## Au in Fm-3m, (111) surface, 16.5 Å film
DFT (PBEsol) results
electron work function: 5.20 eV
lab value: work function 5.31 eV ((111) face)

## monoclinic TiMoN2O2 in C2/m, (001) face, 6.3 Å film
DFT (PBEsol) results
IP: 6.37 eV

## tetragonal lanthanum cobalt germanide (LaCo2Ge2) in I4/mmm, (100) face, 4.0 Å film
DFT (LDA) results
remark: doubtful: it includes the strain energy of another functional's geometry
specific surface energy: 1.68 J m-2

## body-centered cubic Li, neutral V_Li defect, 54-atom cell, from the pure elements
MEAM (force field) results
E_form: 0.45 eV
lab value: Li (Im-3m): vacancy formation energy 0.48 eV (high end of differing experimental values)